Simulation summary

vdW-DF-cx predicts that GeSb4Se7 in C2/m has a magnetization M of 0.00 Bohr magnetons per atom.
r2SCAN meta-GGA gives Tb2CdS4 in Fd-3m a formation enthalpy of -1.95 eV/atom.
r2SCAN+rVV10 predicts that BaWS4 in Pnma has a cell volume per atom of 27.4 Å3/atom.
HSE06 hybrid DFT gives ordered Ge0.125Si0.875 in Pmn21 a theoretical Eg^dir of 0.93 eV, a theoretical Eg (with SOC) of 0.82 eV, a ρ_calc of 2.74 g/cm3 and an energy relative to the most stable decomposition products of 18 meV per atom.
r2SCAN meta-GGA predicts that KAlAs2S5 in P1 has a ρ_calc of 2.69 g/cm3, an energy relative to the most stable decomposition products of 9 meV per atom and a cohesive energy per atom of 3.54 eV/atom.
r2SCAN+D4 predicts that GeSi4As in R-3m has a ρ_calc of 3.58 g/cm3, an energy relative to the most stable decomposition products of 87 meV per atom and a total DOS at the Fermi energy of 0.12 per eV per atom.
r2SCAN meta-GGA gives Ag2ZnSiS4 in Pc an incompressibility of 67 GPa.
r2SCAN meta-GGA predicts that the Zr2BN (01-18) surface in R-3m has a work function of 3.66 eV.
BEEF-vdW, on RPBE's structures gives the Pd3Au3Zn2Al4 (100) surface in P4/mmm (slab: large) a BEEF-vdW hydrogen adsorption energy E_ads of 0.31 eV, a CO adsorption energy (BEEF-vdW) of -0.63 eV and a BEEF-vdW adsorption energy of H relative to that of CO of 0.94 eV.
r2SCAN meta-GGA predicts that Ni13Pt8Si2B6 in Fm-3m has an incompressibility of 251 GPa.
r2SCAN meta-GGA predicts that the (112) surface of ZrPtGa2 in Cmcm has a work function of 4.24 eV.
r2SCAN meta-GGA predicts that YScMg14 in F-43m has a formation enthalpy of 0.00 eV/atom.
the study of adsorption in BEEF-vdW (on RPBE's structures) predicts that the Dy3Co11B4 (0001) surface in P6/mmm has a standard deviation of the nitrogen adsorption energy over the BEEF-vdW ensemble of 0.31 eV.
HSE06 hybrid DFT gives aeschynite-type YCrWO6 a theoretical Eg^dir of 3.70 eV.
r2SCANh predicts that Ba6SrCuSn8O24 in Cm (remark: the magnetic order is undecided) has a largest local moment of 0.68 Bohr magnetons.
r2SCAN meta-GGA gives Cu15Sb4BTe20 in I-4 (remark: +0.32 eV and +0.28 eV on other faces) a H2O adsorption energy minus NH3 adsorption energy with the r2SCAN meta-GGA functional of 0.88 eV.
r2SCAN+rVV10 gives the TlHo2(AsO4)3 (001) surface in I41/a (remark: 4f levels left out) a semilocal EA of 5.73 eV and an ionization potential (semilocal DFT) of 8.10 eV.
r2SCAN+U gives orthorhombic perovskite cadmium titanate in Pnma a ρ_calc of 6.28 g/cm3 and an energy relative to the most stable decomposition products of 27 meV per atom. Measurements on it find a density of 6.5 g/cm³ (orthorhombic, 298 K).
r2SCAN+rVV10 gives MgBeTe2 in Pmc21 a ρ_calc of 4.34 g/cm3, an energy relative to the most stable decomposition products of 55 meV per atom and a cohesive energy per atom of 3.37 eV/atom.
r2SCAN meta-GGA gives the Li2CaHf2N4 (0001) surface in R-3m a surface energy γ of 0.53 J m⁻².
the study of a defect (r2SCAN+rVV10, against HSE06's band edges, with one trapped carrier's self-interaction removed) predicts that a hydrogen interstitial defect (H_i) in beta-antimony tetroxide has an E_f(defect) at EF = (EV + EC)/2 for the most favorable chemical potentials of 0.33 eV.
r2SCAN meta-GGA predicts that Ir2MnSi in I4/mmm has a ρ_calc of 14.52 g/cm3, an energy relative to the most stable decomposition products of 79 meV per atom, a cohesive energy per atom of 6.08 eV/atom and a total DOS at the Fermi energy of 0.28 per eV per atom.
r2SCAN meta-GGA predicts that Li3Ag9Te2 in P21/m has a magnetization M of 0.00 Bohr magnetons per atom.
r2SCAN+rVV10 predicts that Na3SbO in P21 has a cell volume per atom of 21.2 Å3/atom.
RPBE predicts that the (0001) surface of Zr3Pb2C2 in P-3m1 (remark: on (0001), next to Pb) has an activation barrier Ea for dissociating gaseous H2O on the surface, calculated with the RPBE functional of 1.84 eV, a transition-state energy ETS for dissociative adsorption of H2O with the RPBE functional of 1.84 eV and a RPBE dissociative adsorption energy of H2O (adjacent fragments) of 1.50 eV.
r2SCAN+rVV10 predicts that MoHg7P12N in P63 has a formation enthalpy of 0.14 eV/atom.
r2SCAN meta-GGA predicts that Ca2C3H3Br4 in P-3 has a theoretical band-gap energy of 2.30 eV.
r2SCAN meta-GGA gives Mn5O8 in C2/m a largest local moment of 3.96 Bohr magnetons, a net magnetization of 0.00 T and a lowest energy among non-FM spin configurations, referenced to FM of -42 meV per magnetic atom. In the lab, it shows an ordered moment of 2.4 μB (for Mn, 9 K, neutron powder diffraction).
the study of a defect (r2SCAN, against HSE06's band edges) predicts that a gallium dopant on a germanium site (Ga_Ge) in monoclinic copper germanium sulfide has an E_f(defect) at EF = (EV + EC)/2 for the most favorable chemical potentials of 0.21 eV.
r2SCAN+rVV10 gives TlIn7P8 in P-42m a magnetization M of 0.00 Bohr magnetons per atom.
r2SCAN meta-GGA predicts that the G-phase Hf6Pd16Si7 (311) surface has a surface energy γ of 1.92 J m⁻².
r2SCAN meta-GGA gives Ba4NiPt3Si4 in R3 a magnetization M of 0.00 Bohr magnetons per atom.